Computed values

DFT-PBEsol gives K1 O4 Rb2 Tc1 (I-4, #82) a bulk modulus K of 31 GPa.

DFT-PBEsol gives Ag1 Co2 Mn1 N1 (P4/mmm, #123) a bulk modulus K of 187 GPa.

PET-MAD-S 1.6 (machine-learned potential) gives Al6 As5 P1 (C222, #21) a bulk modulus K of 70 GPa.

DFT-r2SCAN gives geikielite (MgTiO3) (R-3, #148) a bulk modulus K of 183 GPa. When it is measured, the bulk modulus is 161 GPa (single crystal, high-pressure single-crystal X-ray diffraction).

PET-OMat-S (machine-learned potential) gives Al3 Cu1 Ti2 (Pm, #6) a bulk modulus K of 104 GPa.

MACE-MPA-0 (machine-learned potential) gives ordered KRbSe0.5Te0.5 (R3m, #160) a bulk modulus K of 13 GPa.

DFT-r2SCAN gives chalcopyrite CdSnP2 a bulk modulus K of 65 GPa.

PET-OMat-S (machine-learned potential) predicts that LaPdSiN (P4/nmm) has a bulk modulus K of 128 GPa.

PET-MAD-S 1.6 (machine-learned potential) predicts that Al5P2As2Sb (R3m) has a bulk modulus K of 67 GPa.

EAM (force field) gives TiCu2 (P6/mmm) a bulk modulus K of 103 GPa.

DFT-PBEsol gives LiZrPdIn (F-43m) a bulk modulus K of 117 GPa.

DFT-PBEsol predicts that Cd1 Ge1 In2 O6 (R3, #146) has a bulk modulus K of 162 GPa.

DFT-PBEsol predicts that ordered PbHg2Se1.5S1.5 (P1, #1) (remark: doubtful: it relaxed to a cell whose proportions differ from the given one's by over 8%) has a bulk modulus K of 26 GPa.

PET-OMat-S (machine-learned potential) gives Ag1 Br3 I1 K3 (Cm, #8) a bulk modulus K of 12 GPa.

DFT-r2SCAN predicts that B1 C1 K1 (P-6m2, #187) has a bulk modulus K of 127 GPa.

PET-OMat-S (machine-learned potential) predicts that Mg2Hg4Se5S (Cm) has a bulk modulus K of 44 GPa.

SevenNet-0 (machine-learned potential) gives ordered CoGeS0.5Te1.5 (R3m, #160) a bulk modulus K of 38 GPa.

DFT-r2SCAN gives La2 O6 Sr1 Zr1 (R3, #146) a bulk modulus K of 110 GPa.

DFT-PBEsol gives Mg1 Zn6 Zr1 (P4/mmm, #123) a bulk modulus K of 86 GPa.

DFT-PBEsol predicts that Ag1 Al1 Se2 (P-4m2, #115) has a bulk modulus K of 62 GPa.

DFT-PBEsol predicts that ordered Hf0.5Zr0.5B (P4/mmm, #123) has a bulk modulus K of 177 GPa.

PET-OMat-S (machine-learned potential) gives La2ZnPdO6 (R-3) a bulk modulus K of 145 GPa.

PET-MAD-S 1.6 (machine-learned potential) predicts that Ag3 La2 Pt4 Zn1 (C222, #21) has a bulk modulus K of 109 GPa.

DFT-HSE06 gives VIrGe (F-43m) a bulk modulus K of 214 GPa.